Compound  Space group  Case  experiment  Theory  Remark  Result
GaIn₄As₄P  Imm2  -  -  HSE06  -  CBM effective mass 0.04 m0
InSbO₃  R3m  at p = 1.5 GPa  -  r²SCAN  -  frequency of the lowest Γ-point optical mode (negative values denote imaginary frequencies) 158.3 cm-1; average high-frequency dielectric constant 4.129; zero-frequency electronic refractive index (directional average) 2.032; optical anisotropy Δn (n_e − n_o) -0.071
HfAg₂LiNaS₄  P4̄2m  biaxial ε_∥ = -1%, (001) plane  -  r²SCAN  -  out-of-plane strain ε_⊥ for the (001) orientation 0.638 %
MoInO₄F  C2/m  at p = 1.5 GPa  -  r²SCAN  -  maximum first-shell Mo–neighbour separation r_max 1.760 Å; ΔV/V -8.337 %
MgLu2GeO6  R3  +1.2% biaxial strain in the (0001) plane  -  r²SCAN  -  E_strained − E_unstrained 3.907 meV per atom; average in-plane stress (tensile positive) 4.660 GPa
Pd₂Mg₃Sr  P6/mmm  -  -  PET-OMat-S (machine-learned potential)  -  bulk modulus B_0 51 GPa
Rh₅WMo₂  Amm2  -  -  LDA  doubtful: it includes the strain energy of another functional's geometry  energy of mixing ΔE_mix (reference states: Mo₃Rh₅ and W₃Rh₅, both in space group Amm2) -5.897 meV per atom
CuRhW₂  I4/mmm  -  -  PBEsol  -  electronic DOS in a window of about ±0.2 eV centered on the Fermi energy 1.062 states/eV per atom; average Fermi velocity 3.457 10⁵ m/s; G_Hill 78.04 GPa; Hill-averaged Young's modulus 214.2 GPa; C11 326.6 GPa; C12 308.5 GPa
Zn₃HfCd₂  P4/mmm  -  -  HSE06  -  E_form -0.03 eV atom⁻¹
KAuO2  Cmcm  +0.75% biaxial strain in the (001) plane  unstrained KAuO2 (Pmmm): volume 15.75 Å³/atom (diffraction)  optPBE-vdW  -  average volume per atom 19.7 A^3/atom
SrCaO2  P4/mmm  -  -  r²SCAN  -  ε(0) 24.6
CuAgSr₂As₂  P6̄m2  -  -  SevenNet-0 (machine-learned potential)  -  average volume per atom 24.3 A^3/atom
Heusler AlCu₂Ti  -  -3% strain applied along the [110] axis  -  HSE06  without LO-TO splitting  highest phonon wavenumber at q = 0 (without LO–TO splitting) 316 cm-1
Fe2Ge  P63/mmc  -  -  PET-OMat-S (machine-learned potential)  without LO-TO splitting  highest phonon wavenumber at q = 0 (without LO–TO splitting) 266 cm-1
PtZnAs  F4̄3m  lattice parameters set to MgPtAs values  -  HSE03+SOC  -  theoretical band gap 0.00 eV
AuInSb₂  P3m1  -  -  BLYP  -  average volume per atom 35.7 A^3/atom
IrCoLuGe₂  I4̄m2  biaxial ε_∥ = -0.75%, (001) plane  -  r2SCAN+SOC  -  theoretical band gap 0.00 eV
Tl₂Ba₂O₅  Ima2  biaxial ε_∥ = +1.2%, (001) plane  -  PBEsol  without LO-TO splitting  highest phonon wavenumber at q = 0 (without LO–TO splitting) 546 cm-1
Heusler InPd₂Mg  -  -  -  r²SCAN  -  frequency of the lowest Γ-point optical mode (negative values denote imaginary frequencies) 107.0 cm-1
BaO  P6₃/mmc  at p = 2 GPa  BaO (Fm-3m) at ambient pressure: thermal conductivity 3 W/(m K) (ceramic, 298 K), thermal conductivity 2.3 W/(m K) (300 K)  r²SCAN  doubtful: two programs disagree under PBEsol  average κ_L at 300 K 6.564 W/m·K; κ_L (⊥ c, 300 K) 5.389 W/m·K; lattice thermal conductivity κ_L along c at 300 K 8.914 W/m·K; directionally averaged lattice thermal conductivity at 300 K without isotope scattering 6.580 W/m·K
SnGePb  P3m1  -  -  PBEsol  -  electronic DOS in a window of about ±0.4 eV centered on the Fermi energy 0.334 states/eV per atom
Ba₅Te₃SSe  Cm  -  -  SevenNet-0 (machine-learned potential)  -  E_form -1.94 eV atom⁻¹
AlGa₂AsS₃  Cm  -  -  HSE06  -  ρ 3.514 g/cm3; average distance from each atom to its closest neighbor 2.278 Å; a-axis length 12.85 Å; unit-cell parameter b 3.777 Å; unit-cell parameter c 6.658 Å; interaxial angle β in the conventional cell 99.14 deg
Zr2Pd2AlSb  I-42d  -  -  r2SCAN+rVV10  -  average volume per atom 20.5 A^3/atom
Ca3Fe2PbO9  P-3m1  -  -  r²SCAN  doubtful: two programs disagree under PBEsol  unit-cell parameter c 7.646 Å
Ni₂Rb₃CsO₄  Amm2  -  -  r2SCAN+rVV10  -  theoretical band gap 1.79 eV
Al₂GaP₃  I4̄m2  -1.2% strain applied along the [001] axis  -  PBEsol on HSE06 bands+SOC  -  directionally averaged electron mobility at 300 K 519.5 cm² V⁻¹ s⁻¹; electron mobility parallel to the applied stress at 300 K 225.2 cm² V⁻¹ s⁻¹; μ_n (⊥ stress, avg., 300 K) 666.6 cm² V⁻¹ s⁻¹; μ_p at 300 K (isotropic average) 188.5 cm² V⁻¹ s⁻¹; 300 K mobility of holes in the loading direction 206.8 cm² V⁻¹ s⁻¹; μ_p (⊥ stress, avg., 300 K) 179.4 cm² V⁻¹ s⁻¹
Pt₂Mg₂Ca  I4/mmm  -  -  PBEsol  -  E_form -0.72 eV atom⁻¹
RhAs  P6₃/mmc  -  -  MACE-MPA-0 (machine-learned potential)  -  frequency of the lowest Γ-point optical mode (negative values denote imaginary frequencies) 68.47 cm-1
BP  P6₃/mmc  at p = 2 GPa  BP (F-43m) at ambient pressure: band gap 2.0 eV (300 K)  HSE12s  -  theoretical band gap 0.00 eV
Al₂SbAs  P4̄m2  (2+2) SL  -  r²SCAN  -  ρ 3.997 g/cm3; average distance from each atom to its closest neighbor 2.551 Å; a-axis length 4.197 Å; unit-cell parameter c 11.82 Å; average nearest-neighbor distance around As (CN = 4) 2.501 Å; average nearest-neighbor distance around Sb (CN = 4) 2.636 Å
GaInZn₄Y₆  C2/m  -  -  PET-OMAD-S (machine-learned potential)  -  average volume per atom 22.5 A^3/atom